| compound | symmetry | system | measured | theory | result |
|---|---|---|---|---|---|
| ZrGa3 | I4/mmm | Al substituting for Ga (site 2 of 2), 6.67% Al | - | r2SCAN | lattice parameter a 3.891 Å; length of lattice vector c 9.068 Å; mean distance between the dopant and its 12 nearest neighbours 2.903 Å; volume change per atom -0.175 % |
| AsCd2MgP | P3m1, trigonal | V_Mg^{×}, 30-site supercell | - | PBEsol | average nearest-neighbor outward relaxation at the defect site 0.074 Å; maximum host-atom displacement 0.180 Å |
| CaF2-type cobalt disilicide(111) slab | - | d_slab = 15.4 Å | - | LDA | DOS near E_F (about ±0.2 eV) 0.455 states/eV per atom |
| ordered MoSe1.5Te0.5 | Pmc21, orthorhombic | - | - | GLLB-SC | harmonic mean of the directional hole effective masses 1.077 m_0 |
| 6R-lead diiodide | - | two-dimensional crystal, 2L | PbI2 (P63mc): optical gap = 2.58 eV (nanostructure, 3 layers, 3 nm, 4 K, exciton photoluminescence peak wavelength) | HSE06@PBE | calculated direct band gap 3.127 eV |
| MoSTe | P-3m1, trigonal | Br_S, sublattice concentration 1/8 | - | HSEsol | total spin magnetic moment of the cell 1 μ_B; maximum local spin moment 0.281 μ_B |
| HfS4Sn(010) slab | Pc, monoclinic | d_slab = 12.6 Å | - | AM05 | ionization potential 6.0 eV |
| PtS2Se2Sn | P2/m, monoclinic | two-dimensional crystal, 2L | - | r2SCAN+D3(BJ) | electron effective mass m* 0.56 m_0 |
| ordered Zr0.25Ti0.75N | C2/m, monoclinic | - | - | PBEsol | DOS near E_F (about ±0.4 eV) 0.397 states/eV per atom |
| ordered Al0.5Ga1.5P0.5Sb0.5Bi | Cm, monoclinic | - | - | PBEsol | mean bond length at the Ga site for 4-fold coordination 2.623 Å; mean bond length at the Al site for 4-fold coordination 2.632 Å |
| HgSnCO | R3m | - | - | PBE | elastic stiffness constant C44 36.05 GPa; Poisson's ratio ν_H in the Hill approximation 0.299; polycrystalline longitudinal sound velocity 4.349 km s⁻¹; v_t (polycrystal) 2.330 km s⁻¹; elastic-constant Debye temperature T_D 300.2 K |
| ordered PtS0.5Se1.5 | P3m1, trigonal | Br_Se (site 1 of 3), sublattice concentration 1/12 | - | PBE+D3(BJ) | DOS near E_F (about ±0.4 eV) 0.285 states/eV per atom |